First-principles data

Q: What does DFT-r2SCAN give for Co2 Ga9 Gd2 Ru3 in I4/mmm, No. 139?
A: The largest local moment is 7.08 μB, the μ_0M_s is 0.00 T and the absolute DOS spin polarization at EF is 0.0 %.

Experiment gives LiCoO2 (R-3m) a formation enthalpy of -679.6 kJ/mol (powder, 300 K).
Q: What does DFT-HSE06 give for LiCoO2 in Fd-3m?
A: The heat of formation is -1.70 eV per atom.